Computed values

GGA-PBEsol predicts that a (110) film of ScAg (about 10 Å thick, with Li for the outermost Sc) has a work function Φ of 3.43 eV. r²SCAN gives Cu substituting for Ru in CoRu [P4/mmm] (1 in 16) a density of electronic states g(E) within roughly 0.4 eV on either side of the Fermi level of 1.185 states/eV per atom, a spin polarization around the Fermi energy of -19.97 % and a maximum atom-resolved spin moment of 1.528 Bohr magnetons. DFT-LDA gives a sheet of In2SSe2 [Cm] (2 layers) (remark: doubtful) a conduction band minimum below the vacuum level of 5.80 eV. MACE-MPA-0 (machine-learned potential) predicts that tantalum(V) oxide(010) [Cmmm] (6.6 Å film) has a surface formation energy of 0.70 J/m2. r²SCAN predicts that a neutral N vacancy defect (site 3 of 5) in In6N5P [P3m1] (36-atom cell) has a density of electronic states g(E) within roughly 0.4 eV on either side of the Fermi level of 0.117 states/eV per atom. DFT-LDA gives the (010) surface of GaAl3As4 [Cm] (6.0 Å film) a calculated band-gap energy of 0.89 eV. In experiments on bulk Ga0.25Al0.75As (alloy, F-43m), the band gap is 2.0 eV (300 K, indirect, Schottky barrier photoresponse). PBE+D3(BJ) predicts that the (110) surface of AlN [F-43m] (9.3 Å film) has an ionisation energy of 5.61 eV. In the lab, AlN (P63mc) shows an ionisation energy of 9.5 eV (air-exposed epitaxial film, unchanged after sputter and anneal, synchrotron ARUPS). GGA-PBE predicts that NaLaOSe(11-20) [R3m] (10.0 Å film) has an ionisation energy of 4.22 eV. GGA-PBEsol gives Br incorporated on the S sublattice in Ta4SeS [P4mm] (1 in 4) a ΔE_sub of 1.53 eV. HSE06@PBE gives Zr2SiGeO8 [I-4] a calculated maximum gap around the Fermi energy of 6.220 eV and a calculated ε(lowest unoccupied) − ε(highest occupied) of 6.220 eV. GGA-PBEsol predicts that ZrMoN2 [P-6m2] has a cell volume per atom of 10.9 Å³/atom. rVV10 predicts that Cl incorporated on the Te sublattice (site 3 of 4) in W3MoSe4Te4 [Pm] (1 in 8) has a ΔE_sub of -0.91 eV. GGA-PBEsol predicts that cesium hexaiodostannate(IV) double perovskite(111) (13.9 Å film) has an ionisation energy of 5.74 eV. As measured, Cs2SnI6 (Fm-3m) has an ionisation energy of 5.94 eV (powder, 300 K, UPS). GGA-PBE gives LiGe(001) [I4_1/amd] (5.7 Å film) (remark: doubtful: it includes the strain energy of another functional's geometry) a surface formation energy of 0.43 J/m2. GGA-PBEsol gives MoIr3 [Pm-3m] a density of electronic states g(E) within roughly 0.2 eV on either side of the Fermi level of 0.779 states/eV per atom and a mean Fermi speed of 4.679 10⁵ m/s. GGA-PBEsol gives Ti7CrCN3 [C2] an average distance from Ti to its 3 nearest neighbors of 2.054 angstrom and an average distance from Cr to its 3 nearest neighbors of 1.961 angstrom. optB88-vdW gives potassium hydride(001) [Fm-3m] (22.4 Å film) a conduction band minimum below the vacuum level of 0.31 eV. GGA-PBEsol gives NiAs-type titanium monoarsenide(11-20) (3.6 Å film) a density of electronic states g(E) within roughly 0.4 eV on either side of the Fermi level of 0.689 states/eV per atom. GGA-PBE predicts that LiCuCl2 [P3m1] has an electron band mass of 0.35 m₀. PBE+D3(BJ) gives Bi2InSbTe6 [Cm] a cell volume per atom of 32.2 Å³/atom. GGA-PBE gives Hf2Te2HF3 [Fmmm] an energy of mixing ΔE_mix (reference states: HfTeF2 and HfTeH2, both in space group P4/mmm) of 6.078 meV atom⁻¹. GGA-PBE gives the (11-20) surface of Cd2SSe [R3m] (6.4 Å film) a mean nearest-neighbour distance of 2.537 angstrom, a vertical distance between the film's topmost and bottommost nuclei of 4.722 angstrom and a minimum interatomic distance of 2.480 angstrom. r²SCAN+D3(BJ) gives ZrSnS4 [P3m1] a calculated maximum gap around the Fermi energy of 1.345 eV and a calculated ε(lowest unoccupied) − ε(highest occupied) of 1.345 eV. GGA-PBEsol gives the (10-10) surface of AgLiCl2 [R-3m] (4.3 Å film) an ionisation energy of 5.27 eV. GGA-PBEsol gives a neutral Te vacancy defect (next to 3 Sn) in TiSnS2Te2 [P3m1] (24-atom cell, from the pure elements) (remark: doubtful: it includes the strain energy of another functional's geometry) an energy of formation of 0.30 eV. HSE06@PBE predicts that a sheet of Mo3Se5Te [Cm] (2 layers) has a calculated minimum direct energy gap of 1.657 eV. HSE06@PBE predicts that wurtzite aluminum monophosphide(11-20) (3.9 Å film) has an ionisation energy of 6.49 eV. PET-MAD-S 1.6 (machine-learned potential) gives Ga2NP(11-20) [P3m1] (5.3 Å film) a surface formation energy of 0.68 J/m2. GGA-PBE gives BaZnPF(100) [P4/nmm] (8.3 Å film) a conduction band minimum below the vacuum level of 2.58 eV. GGA-PBE gives beta-trisilicon tetranitride(0001) (7.3 Å film) a mean nearest-neighbour distance of 1.687 angstrom, a vertical distance between the film's topmost and bottommost nuclei of 6.417 angstrom and a minimum interatomic distance of 1.611 angstrom. PBE+D3(BJ) predicts that a neutral P vacancy defect (next to 3 Ga and 1 P) in Ga2AlP3 [P-1] (24-atom cell) has a calculated ε(lowest unoccupied) − ε(highest occupied) of 0.000 eV. vdW-DF-cx predicts that LiAgTa2O6 [R3] has a calculated maximum gap around the Fermi energy of 2.162 eV and a calculated ε(lowest unoccupied) − ε(highest occupied) of 2.162 eV.